Computed values

monoclinic HfO2 [P21/c] / revTPSS / average volume per atom: 11.5 Å^3/atom; vs observed: volume 11.53 Å³/atom (diffraction)
zinc-blende AlP [F-43m] / MS2 / vL: 8.31 km/s / transverse elastic wave velocity: 4.74 km/s / Debye temperature: 569 K; vs observed: Debye temperature 687 K (300 K)
Mn3O4 [I41/amd] / revPBE / compression modulus: 104 GPa; vs observed: bulk modulus 134 GPa (tetragonal spinel, powder, high-pressure XRD)
delafossite CoPdO2 / r2SCAN+U, Reuss's bound at 300 K / compression modulus: 211 GPa; vs observed: bulk modulus 224 GPa (3-layer polytype, powder, high-pressure XRD to 10 GPa)
L21 Co2MnSn / DFT (PBEsol) / Co spin moment: 1.00 μ_B / Mn spin moment: 3.07 μ_B; vs observed: ordered moment 0.75 μB (L2_1, for Co), ordered moment 4 μB (L2_1, for Mn)
monoclinic CaB3O3(OH)5·4H2O [P21/c] / DFT (PBE) / compression modulus: 26 GPa
orthorhombic RhGe / PET-MAD (a learned potential that was trained on r2SCAN), at its own relaxed structure and not DFT's / ΔHf: -0.57 eV/atom; vs observed: formation enthalpy -113.8 kJ/mol (direct synthesis calorimetry)
monoclinic Na2Ti3O7 [P21/m] / DFT (PBEsol) / average volume per atom: 12.0 Å^3/atom; vs observed: volume 12.16 Å³/atom (diffraction)
PbCl2-type ThS2 [Pnma] / DFT (PBE) / ΔHf: -2.00 eV/atom; vs observed: formation enthalpy -626.3 kJ/mol (298 K)
MnP-type IrSi [Pnma] / B3LYP / lattice parameter a: 5.588 Å / cell parameter along the b axis: 3.361 Å / length of lattice vector c: 6.274 Å; vs observed: a = 5.546 Å (powder, on the paper's own axes)
K3SmGa3B12S12I [P6322] / DFT (PBE) / average volume per atom: 21.6 Å^3/atom; vs observed: volume 21.05 Å³/atom (293 K, diffraction)
Ag3VO4 [C2/c] / B3LYP / average volume per atom: 16.3 Å^3/atom; vs observed: volume 14.58 Å³/atom (100 K, diffraction)
ZrSi2 [Cmcm] / BEEF-vdW / lattice parameter a: 3.699 Å / cell parameter along the b axis: 14.791 Å / length of lattice vector c: 3.673 Å; vs observed: a = 3.706, b = 14.735, c = 3.672 Å (diffraction, on the paper's own axes)
EuF3 [Pnma] / vdW-DF-cx / Eu spin moment: 5.94 μ_B
LiCrGe2O6 pyroxene / RPBE / Cr spin moment: 2.37 μ_B; vs observed: ordered moment 2.33 μB (monoclinic pyroxene, low-temperature, powder, for Cr, neutron diffraction)
Pd2MnSn [Fm-3m] / rVV10 / lattice parameter a: 6.464 Å; vs observed: a = 6.38 Å (L21, 298 K)
γ-InSe [R3m] / rVV10 / lattice parameter a: 4.125 Å / length of lattice vector c: 25.059 Å; vs observed: a = 4 Å (rhombohedral, X-ray diffraction)
A15 V3Ga [Pm-3n] / hybrid DFT (HSE06) / ΔHf: -0.46 eV/atom
antifluorite Mg2Ge / revPBE / lattice parameter a: 6.470 Å; vs observed: a = 6.394 Å (295 K, powder X-ray diffraction)
sylvanite (AgAuTe4) / optB88-vdW (remark: without LO-TO splitting) / highest optical phonon frequency at Γ: 159 cm-1; vs observed: highest zone-centre phonon 158 cm⁻¹ (300 K, polarized Raman)
calcite-type VBO3, at the r2SCAN+U geometry / LC-ωPBE / computed electronic band gap: 8.85 eV
wolframite InTaO4 [P2/c] / optB88-vdW / elastic stiffness constant C33: 288 GPa / elastic stiffness constant C44: 74.9 GPa / elastic stiffness constant C66: 69.1 GPa
wulfenite (PbMoO4) / DFT (r2SCAN) / compression modulus: 75 GPa; vs observed: bulk modulus 72.4 GPa (wulfenite, single crystal, 298 K, adiabatic)
hexagonal Fe2BP3O12 [P63/m] / LAK / lattice parameter a: 8.044 Å / length of lattice vector c: 7.445 Å; vs observed: a = 8.035, c = 7.416 Å (hexagonal, single crystal)